Computed values

ScAuTe2 (R-3m); vdW-DF-cx; computed VBM–CBM gap: 0.00 eV
FrCdI2Cl (P4/mmm); DFT (PBEsol) (remark: doubtful: the gap is so narrow that the bands may be crossed or inverted); computed VBM–CBM gap: 0.10 eV
BiSbSe2Te (P2_1/m); sX-LDA; computed VBM–CBM gap: 0.64 eV; vs measured: BiSbSe2Te (alloy, R-3m): band gap 0.16 eV (300 K, onset of infrared transmittance)
ordered In0.8Ga0.2Sb (Imm2); HISS; computed VBM–CBM gap: 0.58 eV; vs measured: In0.8Ga0.2Sb (alloy, F-43m): band gap 0.23 eV (polycrystal, 300 K, electrical and optical)
Zn6ZrO8 (Fm-3m); hybrid DFT (HSE06); computed VBM–CBM gap: 2.97 eV
YSc2AlN4 (Cmmm), (010) plane strained biaxially by +3.6%; DFT (PBEsol); computed VBM–CBM gap: 0.20 eV
Y2Sc2GaN5 (Immm); optB86b-vdW; computed VBM–CBM gap: 0.51 eV
SiGe4C (P3m1), uniaxial strain ∥ [1-100]: +2.25%, transverse dimensions constant; LDA+SOC; computed VBM–CBM gap: 0.00 eV
B4 magnesium monoxide; DFT (r2SCAN); computed VBM–CBM gap: 4.23 eV; vs measured: MgO (phase not stated): band gap 7.8 eV (bulk value, approximate)
Y2ScInN4 (Cmmm); HLE17; computed VBM–CBM gap: 1.34 eV
NbWCN (Amm2); HISS; computed VBM–CBM gap: 0.00 eV
TaRu3 (P63/mmc); AM05; computed VBM–CBM gap: 0.00 eV